Computed values

According to r2SCAN meta-GGA, rhombohedral HgPb₄S₅ [#166] has a cell volume per atom of 25.4 A^3/atom. According to PBEsol+DMFT, tetragonal ZnLaRu₂Ge₂ [#99] has a largest paramagnetic-state d-shell local moment at long times of 0.045 μ_B, a max. d-shell μ_inst of 1.437 μ_B and a mass enhancement factor of 1.069. At the WC level, cubic CrCu₃Se₄ [#215] shows a mean density of states in a window of roughly ±0.4 eV centred on EF of 0.333 states/eV per atom, a spin polarisation near the Fermi level of 87.10 % and a largest atomic spin magnetic moment of 1.251 μ_B. According to r2SCAN meta-GGA, tetragonal In₂GaAl₃P₆ [#115] has a heat of formation of -0.57 eV/atom. At the vdW-DF3-opt1 level, monoclinic BiInSb₂S₆ [#8] (at 4 GPa) shows a theoretical Eg^dir of 0.659 eV. According to DFT (PBEsol), tetragonal VGe₂ [#139] has a mean density of states in a window of roughly ±0.2 eV centred on EF of 0.426 states/eV per atom and a mean Fermi speed of 4.835 10⁵ m/s. At the DFT (PBEsol) level, hexagonal Cu₃N [#182] shows a cell volume per atom of 10.6 A^3/atom. Measurements on Cu3N (Pm-3m) find a volume of 13.87 Å³/atom (diffraction). At the RPA@r2SCAN level, cubic YScRhNi [#216] shows a heat of formation of -0.65 eV/atom. According to HSE06 hybrid DFT, trigonal TiMoS₃Te [#156] has a theoretical VBM–CBM gap of 0.00 eV. At the DFT (PBEsol) level, hexagonal CaYPt₄Zn₂ [#187] shows an incompressibility of 104 GPa. According to WC, tetragonal CaZnSi₂N₄ [#82] has an electron effective mass m* of 0.35 m₀. At the DFT (PBEsol) level, monoclinic Ti₂NbV₂Fe [#12] (-3% isotropic strain within the (100) plane) shows a cell volume per atom of 14.2 A^3/atom. At the r2SCAN meta-GGA level, tetragonal MgZn₄SSe₄ [#119] (uniaxially strained by +1% along [001]) shows a strain-induced change in total energy of 0.349 meV atom⁻¹ and a uniaxial stress σ (positive in tension) of 0.498 GPa. At the DFT (PBEsol) level, trigonal Pb₄CGe₃ [#156] shows a heat of formation of 0.60 eV/atom. At the HSE03 level, tetragonal V₅Mo₂ [#139] (at 5 GPa) shows a mean density of states in a window of roughly ±0.2 eV centred on EF of 0.986 states/eV per atom. At the DFT (PBEsol) level, monoclinic PbTi₄O₉ [#5] (lattice fixed to that of PbGe₄O₉) shows a theoretical Eg^dir of 2.791 eV. According to WC, orthorhombic VNi [#65] (lattice fixed to that of VRh) has a theoretical VBM–CBM gap of 0.00 eV. According to HSE06 hybrid DFT, tetragonal Al₂SbAs [#123] (+2.4% [110] uniaxial strain, lateral dimensions fixed) has a mean density of states in a window of roughly ±0.2 eV centred on EF of 0.389 states/eV per atom, a mean Fermi speed of 7.502 10⁵ m/s and a uniaxial stress σ (positive in tension) of 3.347 GPa. At the HSE06 hybrid DFT level, hexagonal V₃Zn₄ [#191] shows a cell volume per atom of 14.4 A^3/atom. At the HSE06 hybrid DFT level, tetragonal LaY₂O₄I [#123] (lattice fixed to that of LaSb₂O₄I) shows a theoretical VBM–CBM gap of 3.13 eV. According to r2SCAN meta-GGA, rhombohedral Cd₃Zn₂Se₂Te₃ [#160] (+1.5% isotropic strain within the (0001) plane) has a strain-induced change in total energy of 3.640 meV atom⁻¹ and an average of the two in-plane principal stresses (tension taken as positive) of 1.273 GPa. At the r2SCAN meta-GGA level, monoclinic GaAl₃P₃Sb [#8] (at 2 GPa) shows a cell volume per atom of 22.0 A^3/atom. According to DFT (PBEsol), monoclinic RbKAs₂F₈ [#5] (remark: doubtful) has a reciprocal of the direction-averaged inverse hole effective mass of 7.679 m₀. At the HISS level, HfPtSSe3 [P3m1] (at 1.5 GPa) shows a theoretical Eg^dir of 1.874 eV.